[DFT (r2SCAN)] KTA (KTiO(AsO4)), cell and ions relaxed in r2SCAN+rVV10 (remark: of the electrons alone, at long wavelengths): optical index n = 1.88, linear birefringence = 0.120; vs experiment: size of the birefringence = 0.0863 (at 1064 nm)
[r²SCANh] zinc blende ZnS (remark: of the electrons alone, at long wavelengths): optical index n = 2.28, linear birefringence = 0.000; vs experiment: refractive index = 2.36 (cubic, polycrystal, at 600 nm, CVD, hot isostatically pressed, multispectral grade); ZnS (wurtzite, P63mc): size of the birefringence = 0.004 (single crystal, at 1400 nm)
[r²SCAN0] chalcopyrite ZnSnP2 (remark: of the electrons alone, at long wavelengths): optical index n = 2.98, linear birefringence = 0.0129
[r²SCAN+U with independent particles and r²SCAN+U's gap, at 589 nm] Y3Fe5O12 [Ia-3d], on the r2SCAN+U structure: optical index n = 2.34, linear birefringence = 0.000; vs experiment: refractive index = 2.22 (single crystal, at 1153 nm)
[HSEsol] 1:2 ordered perovskite Ba3MgNb2O9 (remark: of the electrons alone, at long wavelengths): optical index n = 2.07, linear birefringence = 0.0277
[r²SCAN with independent particles and r²SCAN's gap, at long wavelengths] rock-salt AgBr [Fm-3m], on the r2SCAN structure: optical index n = 2.31, linear birefringence = 0.000; vs experiment: refractive index = 2.253 (bromargyrite (halite type), at 589 nm)
[PBE+D3] α-TeO2 [P41212, #92] (remark: of the electrons alone, at long wavelengths): optical index n = 2.43, linear birefringence = 0.166; vs experiment: refractive index = 2.26 (at 633 nm), size of the birefringence = 0.16 (paratellurite, single crystal, at 589 nm)
[BLYP] SrGa2O4 [P21/c, #14] (remark: of the electrons alone, at long wavelengths): optical index n = 1.83, linear birefringence = 0.0484
[PBE+D3] Sr2AlNbO6 [Fm-3m] (remark: of the electrons alone, at long wavelengths): optical index n = 2.14, linear birefringence = 0.000
[revPBE] Ca2AlTaO6 [P21/c, #14] (remark: of the electrons alone, at long wavelengths): optical index n = 2.07, linear birefringence = 0.0158
[PBE+D3] Li2GeO3 [Cmc21, #36] (remark: of the electrons alone, at long wavelengths): optical index n = 1.75, linear birefringence = 0.0479; vs experiment: refractive index = 1.73 (orthorhombic, at 589 nm)
[BLYP] 7M-Ca2Ta2O7 (remark: of the electrons alone, at long wavelengths): optical index n = 2.14, linear birefringence = 0.0197